CdHg2Mg2Te5 [R3m] by PET-OMAD-S (machine-learned potential) -> volume per atom 34.0 A^3/atom
Hg2Zn3S4Se [R3m] by DFT (r2SCAN) -> volume per atom 22.6 A^3/atom
L12 CrNi3 [Pm-3m] by rVV10 -> volume per atom 11.3 A^3/atom
TlOCl [Pmmn] by HSE06+D3(BJ) -> volume per atom 20.3 A^3/atom
Ga2PN [P4/mmm], +2.4% biaxial strain in the (001) plane by hybrid DFT (HSE06) -> volume per atom 13.7 A^3/atom
Cs2MgH4 [I4/mmm], -2.4% biaxial strain in the (100) plane by PBEsol+D3 -> volume per atom 17.5 A^3/atom; vs lab value: unstrained Cs2MgH4 (Pnma): volume 23.59 Å³/atom (diffraction)
InAlSTe [Pm], -0.5% biaxial strain in the (001) plane by PET-OMAD-S+D3(BJ) (machine-learned potential) (remark: doubtful: it relaxed to a cell whose proportions differ from the given one's by over 8%) -> volume per atom 23.3 A^3/atom
Cd2Zn3Se3Te2 [R3m] by vdW-DF-cx -> volume per atom 28.0 A^3/atom
SrScTe3 [C2/m] by DFT-PBEsol -> volume per atom 35.1 A^3/atom
Y2NiZn [Fm-3m] by BLYP -> volume per atom 21.9 A^3/atom
Ta2NbV3Mn6 [Cmmm] by DFT (r2SCAN) -> volume per atom 12.9 A^3/atom
RbScMgBr6 [P312] by TM -> volume per atom 34.3 A^3/atom
beta-NiAl by DFT (r2SCAN) -> volume per atom 11.7 A^3/atom; vs lab value: volume 11.96 Å³/atom (diffraction)
YPtAuAg [F222] by hybrid DFT (HSE06) -> volume per atom 18.7 A^3/atom
BaIr2BP [I4mm] by HISS -> volume per atom 18.4 A^3/atom
CdSnPAs [R3m] by OFR2 -> volume per atom 26.7 A^3/atom